Within PBE, SiGe (I-4m2, No. 119) is found to have a cell parameter a of 5.013 Å, a c-axis length of 2.746 Å, a theoretical density of 4.847 g/cm^3, an average distance from each atom to its closest neighbor of 2.599 Å and a d_min(Si–any atom) of 2.599 Å.
B3P2As (I-4m2, No. 119) (+1% uniaxial strain along [100], other dimensions held) was studied in LDA, where its calculated lowest direct bandgap equals 0.936 eV.
TaVSe5 (I4mm) was studied in PBEsol, where its DOS near EF (about ±0.2 eV) equals 0.663 states/eV per atom, its spin polarization around the Fermi energy equals 3.34 % and its maximum site-projected spin moment equals 0.126 μ_B.
Within r2SCAN, WVN2 (Imm2, No. 44) is found to have a cell parameter a of 2.818 Å, a cell length b of 5.503 Å, a c-axis length of 4.862 Å, a theoretical density of 11.58 g/cm^3, an average distance from each atom to its closest neighbor of 2.118 Å and a minimum first-shell coordination distance d_min of N of 2.116 Å.
InAlPSb (P3m1) was studied in PET-OMat-S (machine-learned potential), where its c44 equals 22.18 GPa, its Poisson's ratio (Hill) equals 0.276, its Vickers hardness predicted by an empirical model equals 4.125 GPa, its longitudinal wave velocity of the polycrystalline aggregate equals 4.516 km s⁻¹, its transverse elastic wave velocity in the polycrystal equals 2.511 km s⁻¹ and its elastic Debye temperature θD equals 273.5 K.
Within PBEsol, Hf2ZrMoN4 (P4mm) (at 4 GPa) is found to have a DOS near EF (about ±0.2 eV) of 0.445 states/eV per atom.
PtCuAsI (P3m1, No. 156) was studied in SevenNet-0 (machine-learned potential) (remark: without LO-TO splitting), where its highest Γ-point phonon frequency equals 206 cm-1.
Within PBE, wurtzite MgO (P6_3mc, No. 186) is found to have a cell volume per atom of 12.2 A^3/atom. In experiments on MgO (Fm-3m), the volume is 9.35 Å³/atom (300 K, diffraction).
Within PBEsol, Ti2SrBaO6 (R3m, No. 160) (+1% biaxial strain in the (0001) plane) is found to have a cell parameter a of 5.640 Å, a c-axis length of 13.66 Å, a theoretical density of 5.518 g/cm^3, an average distance from each atom to its closest neighbor of 2.060 Å, a minimum first-shell coordination distance d_min of Ti of 1.894 Å and a distance from titanium to the furthest atom in its first coordination sphere of 2.086 Å.
SnSi3Ge4 (P-4m2, No. 115) (+1.6% uniaxial strain along [001], other dimensions held) was studied in r2SCAN, where its calculated lowest direct bandgap equals 0.549 eV.
Within PET-MAD-S 1.6 (machine-learned potential), ZnHgSe2 (R-3m, No. 166) is found to have a cell volume per atom of 21.2 A^3/atom.
Within GFN1-xTB (tight binding), 4H-Ge (P6_3/mmc, No. 194) (+2% biaxial strain in the (0001) plane) is found to have a calculated band gap Eg of 0.00 eV.